Simulation summary

We ran r²SCAN+D3 on ErPt₂ Laves phase and found that its cell volume per atom is 18.0 Å³/atom. In experiments on it, the volume is 18.11 Å³/atom (diffraction).

We ran RPA on TbVO4 (I41/amd) (on the r2SCAN structure) and found that its K_0 is 141 GPa. Experimentally, it has a bulk modulus of 122 GPa (zircon, powder, 300 K, high-pressure synchrotron XRD).